Calculated properties

When HfZr2Pt4Ge4 (Immm) (in the HfZr2Ni4Ge4 lattice) is calculated with PET-OMat-S (machine-learned potential), the B0 is 317 GPa.

When FrKNaP (P-3m1) is calculated with DFT-HSE06, the B0 is 6 GPa.

We ran DFT-r2SCAN on Ga4C3 (R-3m) (in the Al4C3 lattice) and found that its B0 is 213 GPa.

When Ti5MoCu2 (I4/mmm) is calculated with MACE-MPA-0 (machine-learned potential), the B0 is 109 GPa.

When Ta2Mo5 (C2/m) is calculated with DFT-HSE06, the B0 is 267 GPa.

We ran DFT-PBEsol on B3Al5As3Sb5 (R3m) and found that its B0 is 68 GPa.

We ran MACE-MPA-0 (machine-learned potential) on NaHgPbSb (F-43m) and found that its B0 is 29 GPa.

When ordered Ga0.5Al0.5As0.25Sb0.75 (C2) is calculated with DFT-r2SCAN, the B0 is 59 GPa.

We ran DFT-r2SCAN on PtAu4Cu3 (Pmmm) and found that its B0 is 167 GPa.

When Cd2Al2SiGeO8F2 (C2) is calculated with DFT-HSE06, the B0 is 136 GPa.

We ran MACE-MPA-0 (machine-learned potential) on Cd3Hg5S4Se4 (P3m1) and found that its B0 is 43 GPa.

We ran SevenNet-l3i5 (machine-learned potential) on Mo2Cr2C3 (C2/m) and found that its B0 is 133 GPa.

When In2GaP2As (Cm) is calculated with DFT-PBEsol, the B0 is 67 GPa.

When ordered ScAs0.5Sb0.5 (P4/mmm) is calculated with DFT-PBEsol, the B0 is 80 GPa.

We ran MACE-MPA-0 (machine-learned potential) on Mn2Fe2Pd3 (Imm2) and found that its B0 is 112 GPa.

When YTiNO2 (I212121) is calculated with MACE-MPA-0 (machine-learned potential), the B0 is 189 GPa.

We ran GFN1-xTB (tight binding) on Ag6Pd (R-3) and found that its B0 is 117 GPa.

When ordered ZrTaSi0.25Ge0.75 (Pm) (in the Zr4Mo4SiGe3 lattice) is calculated with PET-OMAD-S (machine-learned potential), the B0 is 189 GPa.

When KYZnCl6 (P312) is calculated with PET-OMat-S (machine-learned potential), the B0 is 16 GPa.

We ran SevenNet-0 (machine-learned potential) on Mn2Fe2Co3 (R3m) and found that its B0 is 283 GPa.

When LiTaO3 (trigonal, R3c) is measured, the bulk modulus is 126.36 GPa (298 K, Hill average of measured adiabatic single-crystal elastic constants). When paraelectric lithium metatantalate is calculated with DFT-PBEsol, the B0 is 158 GPa.

We ran DFT (LDA) on Mg2SiSe4 (Fd-3m) and found that its B0 is 67 GPa.

When MnPtO3 (R-3) is calculated with MACE-MPA-0 (machine-learned potential), the B0 is 171 GPa.

When LiCd3Ta2Pd18 (I4mm) is calculated with PET-OMAD-S (machine-learned potential), the B0 is 169 GPa.

Measurements on unstrained YCu (Pm-3m) find a bulk modulus of 70.5 GPa (single crystal, from single-crystal elastic constants). We ran DFT-r2SCAN on YCu (Cmcm) (in the YAu lattice) and found that its B0 is 42 GPa.

We ran SevenNet-l3i5 (machine-learned potential) on Pd5CuP (P4/mmm) and found that its B0 is 144 GPa.

When ZrAuSn (Pnma) is calculated with PET-OMAD-S (machine-learned potential), the B0 is 123 GPa.

When MnRhPdGa (F-43m) is calculated with DFT-r2SCAN (remark: doubtful: the cell is unstable against strain in DFT), the B0 is 177 GPa.

When LaAu5 (P6/mmm) (on the lattice of PuAu5) is calculated with DFT-PBEsol, the B0 is 145 GPa.

We ran DFT-PBEsol on Ta2Ag9Ni (P4/mmm) and found that its B0 is 139 GPa.

When LaYAl2 (P4/mmm) is calculated with PET-OMat-S (machine-learned potential), the B0 is 56 GPa.

We ran DFT-r2SCAN on Zr4VC4 (I4/m) and found that its B0 is 184 GPa.